With DFT-r2SCAN, we obtain for CN₂NbTi₂ (space group P3̄m1, trigonal) a B0 of 298 GPa.
Calculations on Be₂Ge₂Nb₂Zr (space group Immm, orthorhombic) with DFT-PBEsol yield a B0 of 167 GPa.
With r²SCAN+U, we obtain for CaO₆V₂ (space group C2/c, monoclinic) a B0 of 30 GPa. In the lab, CaO6V2 (C2/m) shows a bulk modulus of 49.1 GPa (powder, high-pressure synchrotron X-ray diffraction).
Calculations on Li₃NbO₄ (space group Pmn2₁, orthorhombic) with DFT-r2SCAN yield a B0 of 63 GPa.
With DFT-r2SCAN, we obtain for B2 FeCo (space group Pm-3m) a B0 of 201 GPa. Experimentally, FeCo (Pm-3m) has a bulk modulus of 188 GPa (300 K).
With r²SCAN+U+rVV10, we obtain for Cu₂F₈Si (space group C2/m, monoclinic) a B0 of 47 GPa.
With DFT-r2SCAN, we obtain for Al₂NbV (space group P4/mmm, tetragonal) a B0 of 143 GPa.
With DFT-r2SCAN, we obtain for Al₂Co₄MnSc (space group R3̄m, rhombohedral) a B0 of 170 GPa.
Calculations on N₄Sc₆Zn (space group I4/mmm, tetragonal) with DFT-r2SCAN yield a B0 of 146 GPa.
Calculations on BiRhSe (space group P2₁3, cubic) with r²SCAN+rVV10 yield a B0 of 117 GPa.
Calculations on Al₂MgP₄Si (space group Pc, monoclinic) with DFT-r2SCAN yield a B0 of 84 GPa.
Calculations on Ba₃LiO₉Ru₂ (space group Cmcm, orthorhombic) with DFT-r2SCAN yield a B0 of 92 GPa.
With r²SCAN+rVV10, we obtain for K₆O₂Se (space group P3̄1m, trigonal) a B0 of 17 GPa.
Calculations on CsRbMgCd2Te4 (space group Ima2) with r²SCAN+rVV10 yield a B0 of 20 GPa.
With DFT-r2SCAN, we obtain for O₆Ta₂Yb (space group Pnma, orthorhombic) a B0 of 157 GPa.
Calculations on MgSi (space group P2₁/m, monoclinic) with DFT-r2SCAN yield a B0 of 65 GPa.
With DFT-PBEsol, we obtain for Fr₂O₃Si (space group C2/m, monoclinic) a B0 of 28 GPa.
With r²SCAN+rVV10, we obtain for AsBaCsSe₄ (space group Pnma, orthorhombic) a B0 of 17 GPa.
With DFT-r2SCAN, we obtain for Ag₂GaInSe₂Te₂ (space group Pc, monoclinic) a B0 of 47 GPa.
Calculations on ScAlO3 (space group P63mc) with DFT-r2SCAN yield a B0 of 213 GPa. Measurements on ScAlO3 (orthorhombic perovskite, Pnma) find a bulk modulus of 218 GPa (298 K).
With DFT-r2SCAN, we obtain for Ir₃MgO₈ (space group Cmmm, orthorhombic) a B0 of 239 GPa.
Calculations on Co5Ga8 (space group I41/a) with DFT-r2SCAN yield a B0 of 123 GPa.
Calculations on A15 Mo3Ge (space group Pm-3n) with DFT-PBEsol yield a B0 of 258 GPa.
With DFT-r2SCAN, we obtain for BaCs₂Sb (space group F4̄3m, cubic) a B0 of 15 GPa.
Calculations on KZnGa3P4 (space group P3m1) with DFT-PBEsol yield a B0 of 59 GPa.
Calculations on Sc7MoN8 (space group Cmmm) with DFT-PBEsol yield a B0 of 233 GPa.
Calculations on α-Hg₂MoO₄ with r²SCAN+rVV10 yield a B0 of 68 GPa.
Calculations on CuO₆V₂ (space group Pbcn, orthorhombic) with DFT-PBEsol yield a B0 of 155 GPa.
Calculations on BRu₃Th (space group Pm3̄m, cubic) with DFT-r2SCAN yield a B0 of 217 GPa.
With r²SCAN+rVV10, we obtain for Tl2CdO2 (space group P-3m1) a B0 of 45 GPa.
Calculations on Mn₂O₆Ti (space group Pnnm, orthorhombic) with r²SCAN+U yield a B0 of 242 GPa.
With DFT-r2SCAN, we obtain for AlHf₂Mn₂N₅ (space group R3m, rhombohedral) a B0 of 188 GPa.